Compound & Symmetry & System & experiment & Theory & Remark & Result \\
\hline
hexagonal W$_2$N$_3$ & - & without spin polarization & - & r2SCAN & - & calculated band-gap energy 0.0 eV \\
Be$_2$ZnO$_3$ & Cmc2$_1$, #36 & - & - & r²SCAN, averaged at 300 K, over all directions & - & direction-averaged hole mass 1.98 mₑ \\
Ta$_6$Ba$_7$O$_{21}$ (0001) surface & P6$_3$/mmc, #194 & - & - & r2SCAN & - & r2SCAN-calculated energy of nondissociative adsorption of H$_2$ -0.11 eV \\
NbRh & P4/mmm & (110) surface & - & r2SCAN & - & specific surface energy 2.6 J m-2 \\
Cu$_2$MnP$_2$ (01$\bar{1}$1) surface & P$\bar{3}$m1, #164 & - & - & r2SCAN & - & electron work function 4.8 eV \\
Y$_7$RbTe$_{20}$ & P$\bar{1}$, #2 & - & - & HSE06 & - & calculated minimum direct band gap 0.34 eV \\
AlSiNTe$_2$ (11$\bar{2}$1) surface & P3m1, #156 & - & - & r²SCAN+rVV10 & - & specific surface energy 0.3 J m-2 \\
PbTiO3 & R-3 & - & - & HSE06 & - & total magnetic moment per atom 0.0 μ_B/atom \\
SnCuLi$_2$BS$_5$ (2 0 1) surface & C222$_1$, #20 & - & - & r2SCAN & - & specific surface energy 0.4 J m-2 \\
VCuK$_2$Te$_4$ & Fddd, #70 & - & - & r²SCAN+rVV10 & - & volumetric mass density 4.49 g/cm³; formation energy ΔE$_{cp}$ relative to the most competing phases 31 meV atom⁻¹; energy of cohesion 3.30 eV per atom \\
Al$_4$MgAs$_4$Te & Cmc2$_1$, #36 & - & - & r²SCAN+rVV10 & - & volumetric mass density 3.81 g/cm³; formation energy ΔE$_{cp}$ relative to the most competing phases 34 meV atom⁻¹; energy of cohesion 3.81 eV per atom \\
ThCo$_2$PrLaSrO$_8$ & P4mm, #99 & - & - & r²SCAN+U & 4f levels left out & calculated band-gap energy 2.0 eV \\
Mo$_3$Fe$_2$O$_{12}$ (0 0 1) surface & P2$_1$/c, #14 & - & - & the study of adsorption in HSE06+D4 (starting from r²SCAN's structures) & - & E$_{ads}$ of OH (HSE06+D4) 2.34 eV \\
KYPt4 & R-3m & - & - & PBEsol & - & formation enthalpy -0.7 eV per atom \\
rock-salt HoTe & - & - & volume 28.23 Å³/atom (diffraction) & r²SCAN+rVV10 & - & V/N 28 Å³ per atom \\
La$_3$AsP$_2$ & P$\bar{3}$m1, #164 & - & - & r²SCAN+rVV10 & - & volumetric mass density 5.42 g/cm³; formation energy ΔE$_{cp}$ relative to the most competing phases 2 meV atom⁻¹; energy of cohesion 5.63 eV per atom; total density of states (TDOS) at E$_F$ 0.02 per eV per atom \\
CoMoB & Pnma, #62 & H interstitial defect & - & r2SCAN & - & H binding energy (one added atom) -0.78 eV; relaxation volume of one H interstitial 2.2 Å^3; total magnetic moment of the cell with one extra H atom relative to the pristine cell 0.00 μ_B \\
AlMgNaB$_{26}$C$_6$N$_{20}$ & P3, #143 & - & - & r2SCAN & - & formation enthalpy -1.0 eV per atom \\
ZnAgTe$_2$ (1 0 0) surface & I$\bar{4}$2d, #122 & - & - & r2SCAN & - & specific surface energy 0.2 J m-2 \\
La2CuRhO6 & P21/c & - & - & r2SCAN & - & V/N 12 Å³ per atom \\
RuSO$_4$ & Cmcm, #63 & - & - & HSE06 & - & calculated minimum direct band gap 2.76 eV \\
AuAg$_3$SiO$_4$ & P$\bar{1}$, #2 & - & - & HSE06 & - & calculated minimum direct band gap 2.22 eV; calculated energy gap including spin-orbit interaction 1.84 eV \\
Cd2OSe & I-42d & (102) surface & - & r2SCAN & - & specific surface energy 0.5 J m-2 \\
GeAs$_4$Te$_7$ & P$\bar{3}$m1, #164 & - & - & r²SCAN+rVV10 & - & V/N 28 Å³ per atom \\